crystal & space group & system & measured & method & remark & result \\
\hline
cubic cadmium peroxide & Pa-3 & neutral missing oxygen atom (v(O)), 24-atom cell, Cd-rich & - & DFT-PBEsol & - & formation enthalpy -0.4 eV \\
Ta3Cr & P4/mmm & - & - & DFT-PBEsol & - & calculated bandgap energy 0.0 eV \\
Y4MgTe5 & I4/m & neutral missing yttrium atom (v(Y)), 30-atom cell, from the pure elements & - & DFT-PBEsol & - & formation enthalpy 0.7 eV \\
AlY3Mg2 & P-3m1 & cadmium incorporated on the magnesium sublattice (Cd(Mg)), 1 in 12 & - & MACE-MPA-0 (machine-learned potential) & - & substitutional energy -0.5 eV \\
ZnMgCu4Au2 & C222 & - & - & DFT (r2SCAN) & - & aggregate shear-wave velocity V_S 1.819 km/s; elastic-constant Debye temperature T_D 253.8 K \\
AgV4Te8 & I-4m2 & iodine incorporated on the tellurium sublattice (I(Te)) (4-fold site), 1 in 16 & - & AM05 & - & near-Fermi-level density of states (DOS, window half-width ≈ 0.4 eV) 0.595 states/eV per atom; spin polarization near the Fermi level 11.69 %; net spin magnetic moment per cell 12.68 μ_B; largest on-site spin moment 1.592 μ_B \\
silica (SiO2) & Pnnm & nitrogen incorporated on the oxygen sublattice (N(O)) (site 1 of 3), 6.25% N & - & DFT (r2SCAN) & - & net spin magnetic moment per cell 1 μ_B; largest on-site spin moment 0.611 μ_B \\
BiRh2MgO6 & R3 & nitrogen incorporated on the oxygen sublattice (N(O)) (3-fold site), 1 in 24 & - & hybrid DFT (HSE06) & doubtful: the cells may differ in a second way, such as a distortion that only some of them made, so their differences needn't come from the stated change & near-Fermi-level density of states (DOS, window half-width ≈ 0.4 eV) 0.123 states/eV per atom \\
Ca4O3F2 & C2/m & (001) face, 14.3 Å film & - & DFT (LDA) & doubtful: it includes the strain energy of another functional's geometry & surface formation energy 0.5 J m⁻² \\
IrCa4 & I4_1/amd & (001) face, 4.0 Å film & - & vdW-DF3-opt2 & doubtful: it includes the strain energy of another functional's geometry & surface formation energy 0.5 J m⁻² \\
MoRu4Al3 & I4/mmm & (100) surface, 10.6 Å film & - & r2SCAN+SOC & - & E_vac − E_F 4.9 eV \\
W4TaTi3 & Cmm2 & (010) face, 9.0 Å film & - & DFT-PBEsol & - & E_vac − E_F 4.8 eV \\
Sn3SrCs4Se9 & R3 & neutral oxygen in an interstitial position (O(i)), 34-atom cell & - & rSCAN & - & calculated largest E_g near the Fermi energy 1.914 eV; calculated energy gap between occupied and unoccupied states 1.914 eV \\
gahnite (zinc aluminate) & - & silver incorporated on the aluminum sublattice (Ag(Al)), 1 in 8 & - & DD-RSH-CAM & - & calculated energy gap between occupied and unoccupied states 4.126 eV; net spin magnetic moment per cell 2 μ_B; largest on-site spin moment 0.921 μ_B \\
Cu2SiSe3 & Cmc21 & - & - & MACE-MPA-0 (machine-learned potential) & - & cell volume per atom 21 A^3/atom \\
Al9CuMoW & P312 & - & - & DFT (r2SCAN) & - & cell parameter a 4.861 angstrom; c lattice constant 8.717 angstrom \\
NbCo5 & Cmmm & (100) surface, 5.3 Å film & - & DFT-PBEsol & - & E_vac − E_F 4.6 eV \\
AlTi4N3 & P6_3/mmc & sulfur incorporated on the nitrogen sublattice (S(N)) (site 2 of 2), 4.17% S & - & DFT (r2SCAN) & - & calculated energy gap between occupied and unoccupied states 0.000 eV \\
AlSc2Si2 & P4/mbm & (100) face, 9.8 Å film & - & TM & - & E_vac − E_F 3.5 eV \\
SbAs3Te6 & P21/m & Pb substituting for As (site 1 of 3), 1 in 12 & - & r2SCAN+D3(BJ) & - & substitutional energy -0.3 eV \\
NiCrBaAs2 & I-4m2 & neutral chromium antisite on the arsenic site (Cr(As)), 25-atom cell, from the pure elements & - & DFT (r2SCAN) & doubtful & formation enthalpy 4.3 eV \\
Ga4InPSb4 & R3m & - & - & v2-sregTM & - & calculated bandgap energy 0.0 eV \\
Li2TeS3 & P2_1/c & (010) face, 5.7 Å film & bulk Li2TeS3 (P21/c): band gap 1.95 eV (powder, diffuse reflectance) & hybrid DFT (HSE06) & - & calculated bandgap energy 2.2 eV \\
Al3AuRu2 & P4/mmm & (110) face, 4.3 Å film & - & DFT-PBEsol & - & near-Fermi-level density of states (DOS, window half-width ≈ 0.2 eV) 0.923 states/eV per atom \\
magnesium acetylide (MgC2) & P4_2/mnm & silver incorporated on the magnesium sublattice (Ag(Mg)), 1 in 16 & - & DFT (r2SCAN) & - & substitutional energy 3.8 eV \\
Ti2Zr3Mg & P4/mmm & (110) face, 8.5 Å film & - & r2SCAN+SOC & - & E_vac − E_F 3.8 eV \\
RhBiBr6 & - & neutral missing bismuth atom (v(Bi)) in a sheet, 32-atom cell & - & r2SCAN+D3(BJ) & - & ionisation energy 6.8 eV \\
MnGa4 & R-3m & Cu substituting for Mn, 1 in 6 & - & DFT (LDA) & - & near-Fermi-level density of states (DOS, window half-width ≈ 0.4 eV) 0.486 states/eV per atom; spin polarization near the Fermi level 9.67 %; net spin magnetic moment per cell 2.217 μ_B; largest on-site spin moment 0.929 μ_B \\
ZnV4C2S & P-6m2 & neutral zinc antisite on the carbon site (Zn(C)), 32-atom cell, from the pure elements & - & DFT (r2SCAN) & - & formation enthalpy 4.9 eV \\
LiCu2TaSe2S2 & P2 & - & - & SevenNet-0 (machine-learned potential) & - & aggregate shear-wave velocity V_S 1.573 km/s; elastic-constant Debye temperature T_D 179.4 K \\
Mn2Ge & I4/mmm & (001) face, 12.3 Å film & - & PBEsol+SOC & - & net spin moment 1.1 μ_B/atom \\
Cd2KF5 & Immm & (100) face, 8.7 Å film & - & hybrid DFT (HSE06) & - & average nearest-neighbor distance 2.242 angstrom; distance between the top and bottom atomic planes of the slab 8.205 angstrom; minimum atomic pair distance r_min 2.131 angstrom \\